Simulation summary

Compound, Space group, System, experimental value, Method, Remark, Result
ordered In0.5Ga0.5Se, P-3m1, "2D sheet, 2L", -, DFT (LDA), -, ionization energy 5.71 eV
Zr2TiN3, P-3m1, "(10-10) facet, slab thickness = 5.5 Å", -, DFT-PBE, -, density of states within about 0.2 eV of the Fermi level 0.579 states/eV per atom
HfZr3P4I4, P3m1, -, -, HSEsol, doubtful: it includes the strain energy of another functional's geometry, energy of mixing from ZrPI and HfPI in the P3m1 structure -0.103 meV/atom
fluorite-type lutetium dihydride, -, "(111) facet, slab thickness = 5.8 Å", -, PET-OMat-S (machine-learned potential), -, surface energy 0.87 J/m²
Ag3Zn2, R-3m, "mercury substituting for zinc (Hg_Zn), 1 out of 14", -, DFT-PBEsol, doubtful: it includes the strain energy of another functional's geometry, substitution energy 0.00 eV
Ti2MoSi6, C222, -, -, DFT-r2SCAN, -, volume 13.7 Å³ per atom
AlIn2GaP4, P-42m, -, "Al0.25Ga0.25In0.5P (alloy, F-43m): band gap = 2.25 eV (disordered alloy, at direct-indirect crossover composition)", rSCAN, -, calculated band gap 1.61 eV
Ti4Si3Ge, P2/m, "Ta substituting for Ti (site 1 of 2), 6.25% Ta", -, DFT-PBEsol, -, lattice constant a 4.302 Å; lattice constant b 3.610 Å; lattice constant c 7.542 Å; mean distance from the doped site to its 12 nearest neighbours 2.782 Å; change in volume per atom 0.388 %
2H-Si0.5Ge0.5, -, "(11-20) facet, H-terminated 11.9 Å slab", -, DFT-r2SCAN, -, electron affinity 3.16 eV
Y2TaNbO8, C2, "neutral yttrium vacancy defect (v_Y) (site 2 of 2), relative to the pure elements, supercell of 24 atoms", -, DFT-PBE, doubtful: it includes the strain energy of another functional's geometry, formation energy 14.33 eV
vanadium disulfide (VS2), R-3m, "2D sheet, number of layers: 1", -, DFT-r2SCAN, -, density of states within about 0.2 eV of the Fermi level 0.750 states/eV per atom
ordered Mg0.25Zn0.75O, I-42m, -, "Mg0.25Zn0.75O (alloy, wurtzite, P63mc): band gap = 3.8 eV (film, 300 K, optical absorption)", LAK, -, calculated widest gap near the Fermi level 1.965 eV; calculated gap between filled and empty levels 1.965 eV
ε-gallium selenide, -, "2D sheet, number of layers: 1", GaSe (phase not stated): electron affinity = 3.35 eV, PBE+D3(BJ), -, electron affinity 3.80 eV
WPtTe4, P2_1/m, -, -, DFT (LDA), -, density of states within about 0.4 eV of the Fermi level 0.443 states/eV per atom
3R-niobium disulfide, -, "2D sheet, number of layers: 1", -, rev-vdW-DF2, -, formation energy -1.13 eV per atom
WC-type zirconium monosulfide, -, -, -, PET-MAD-S 1.6 (machine-learned potential), -, shear modulus (Hill average) 101.8 GPa; Young's modulus (Hill average) 241.5 GPa; elastic constant C11 216.3 GPa; elastic constant C12 56.15 GPa; elastic constant C13 77.32 GPa; elastic constant C33 327.7 GPa